Task: estimate the r2SCAN result for LaYTa₂O₈ [C2] (-1% biaxial strain in the (001) plane).
Answer: longest distance from Y to its first shell of neighbours 2.480 Å and strain normal to the (001) plane 0.880 %

Q: What does r2SCAN give for SrCuNiP2 [F222] (I-4m2 order)?
A: The density of states within about 0.4 eV of the Fermi level is 0.320 states/eV per atom.

Measurements on unstrained MoAs2 (C2) find a volume of 16.77 Å³/atom (diffraction).
Q: What does r2SCAN give for MoAs₂ [C2/m] (+2.4% biaxial strain in the (001) plane)?
A: The volume is 18 Å³ per atom.

Task: estimate the HSE06 result for LiGeN [Pnma] (remark: doubtful).
Answer: hole mass (harmonic mean over directions) 1.366 m_e

Q: What does HSE06 give for L12 Pd₃Sn [Pm3̄m] (+3% biaxial strain in the (111) plane, other dimensions held)?
A: The theoretical band gap is 0.0 eV.

Q: What does HSE06 give for LiZn₂GaS₄ [I4̄2m] (-1.6% biaxial strain in the (100) plane)?
A: The theoretical smallest direct gap is 3.750 eV, the energy relative to the unstrained cell is 2.779 meV/atom and the mean in-plane stress, positive in tension is -1.369 GPa.

Task: estimate the EAM (force field) result for Co₃Pt₄Cu₅ [P3m1] (-1.5% uniaxial strain along [11-20]).
Answer: energy relative to the unstrained cell 1.195 meV/atom and uniaxial stress, positive in tension -2.061 GPa

Q: What does r2SCAN+D3(BJ) give for C₁₈H₁₂CuS₁₂ [P1̄] (-0.75% biaxial strain in the (010) plane)?
A: The density of states within about 0.4 eV of the Fermi level is 0.136 states/eV per atom, the energy relative to the unstrained cell is 0.170 meV/atom and the mean in-plane stress, positive in tension is -0.274 GPa.

Task: estimate the HSE06 result for V₆SnSb [Pm3̄] (remark: doubtful: the cells may be in different spin or electronic states, so their differences needn't come from the stated change).
Answer: density of states within about 0.2 eV of the Fermi level 0.555 states/eV per atom

Q: What does r2SCAN give for KCO₂H [Cmcm] (+1% biaxial strain in the (100) plane)?
A: The theoretical smallest direct gap is 4.699 eV.

Q: What does WC give for Nb3WC2N2 [P3m1]?
A: The formation energy is -0.8 eV per atom.

Q: What does r2SCAN give for Sc2W2BC2 [P1]?
A: The volume is 13 Å³ per atom.

Q: What does PBEsol give for Hg₂MgSTe₂ [I4̄m2]?
A: The density is 6.369 g/cm³, the mean distance to the nearest neighbour is 2.685 Å, the lattice constant a is 4.468 Å, the lattice constant c is 18.62 Å and the mean distance from the Mg site to its 4 nearest neighbours is 2.768 Å.

Q: What does PBEsol give for Co₄Cu₃ [I4/mmm] (-1% uniaxial strain along [100])?
A: The lattice constant c is 24.39 Å, the density is 9.383 g/cm³, the mean distance to the nearest neighbour is 2.418 Å, the shortest distance from Cu to its first shell of neighbours is 2.478 Å, the longest distance from Cu to its first shell of neighbours is 2.523 Å and the mean transverse strain is 0.329 %.

Task: estimate the r2SCAN+SOC result for Y5Ti3N8 [R-3m] (remark: doubtful: it includes the strain energy of another functional's geometry).
Answer: formation energy -1.8 eV per atom

Task: estimate the rev-vdW-DF2 result for HgCN₂ [P2₁/c].
Answer: hole mass (harmonic mean over directions) 1.048 m_e